Computed values

[r2SCAN+DMFT at 600 K with a fixed double counting, paramagnetic] orthorhombic cobalt ditelluride, double counting: fixed, bands: r2scan, kelvin: 600: paramagnet's gap by DMFT = 0.0 eV, paramagnet's largest lasting local moment along one axis by DMFT = 0.56 μB, largest instantaneous local moment along one axis by DMFT = 1.43 μB [measured: CoTe2 (Pnnm): band gap = 0 eV (a metal, no gap)]
[r2SCAN] InNbO3 (Cc): formation energy = -2.30 eV/atom
[r2SCAN+rVV10] Be3Sb2P4 (P21/c): theoretical band gap = 1.12 eV
[HSE06] Mg5Sn3Ge2P10 (I-4): theoretical band gap = 2.28 eV
[r2SCAN+U] YNiCoO4 (Pmmn): density = 5.74 g/cm³, energy above competing phases = 72 meV/atom
[r2SCAN] Nb3NiSi2 (P21/m): magnetic moment = 0.00 μB/atom
[r2SCAN+rVV10] iron diselenide (P-3m1): largest atomic moment = 2.68 μB, magnetisation = 0.00 T, size of the spin polarisation at Fermi level = 0.00 %, lead of parallel spins over the best other order = -16 meV per magnetic atom
[r2SCAN+rVV10] TlCu2AsS4 (I-42m): density = 5.35 g/cm³, energy above competing phases = 127 meV/atom, cohesive energy = 3.45 eV/atom
[the RPA on formation and cohesion (on r2SCAN's orbitals)] Mg2CoRh5B2 (P4/mbm) (remark: from ferromagnetic hcp Co): formation energy by the RPA = -0.44 eV per atom
[r2SCAN] FeCoB (P4/mbm): density = 7.84 g/cm³, energy above competing phases = 48 meV/atom, cohesive energy = 5.40 eV/atom, states at Fermi level = 0.68 per eV per atom
[r2SCAN] Al2IrO5 (C2/c): volume = 9.6 Å³/atom
[r2SCAN+U] Cu2SnO4 (I41/amd): largest atomic moment = 0.71 μB, magnetisation = 0.00 T, lead of parallel spins over the best other order = -15 meV per magnetic atom
[r2SCAN] Ca2MnAl3 (P63/mmc): formation energy = -0.32 eV/atom
[r2SCAN] Au3IrOF4 (P-1): magnetic moment = 0.00 μB/atom
[r2SCAN] Mn3O2Te(011) surface (Ibam): ionization potential = 4.78 eV
[r2SCAN] BaScCo3 (P3m1): magnetic moment = 0.80 μB/atom
[r2SCAN+rVV10] MgAgAs (Pnma): density = 6.11 g/cm³, energy above competing phases = 95 meV/atom, cohesive energy = 3.03 eV/atom, states at Fermi level = 0.01 per eV per atom
[r2SCAN] Fe2ZnAl3 (I4122), (101) surface: surface energy = 1.80 J/m2
[r2SCAN] TmFePt4 (F-43m) (remark: 4f moments left out): largest atomic moment = 3.47 μB, magnetisation = 0.00 T, size of the spin polarisation at Fermi level = 0.00 %
[r2SCAN+U] CuV2O5 (Pmmn): formation energy = -2.02 eV/atom
[r2SCAN+U+rVV10] CoWO3(SeO4) (Pmn21): largest atomic moment = 2.57 μB, magnetisation = 0.00 T, lead of parallel spins over the best other order = -6.3 meV per magnetic atom
[r2SCAN+rVV10] ordered InTe0.5Se2.5 (P21212): magnetic moment = 0.00 μB/atom
[r2SCAN+rVV10] NiSi2Se5F (Pc): magnetic moment = 0.00 μB/atom
[PBEsol+DMFT at 600 K with a fixed double counting, paramagnetic] Mn4BeAlB4 (Pmma), double counting: fixed, bands: pbesol, kelvin: 600: paramagnet's gap by DMFT = 0.0 eV, mass enhancement by DMFT = 1.89, electronic heat capacity coefficient γ by DMFT, per formula unit = 37.5 mJ/(mol K²), paramagnet's largest lasting local moment along one axis by DMFT = 0.76 μB, largest instantaneous local moment along one axis by DMFT = 2.04 μB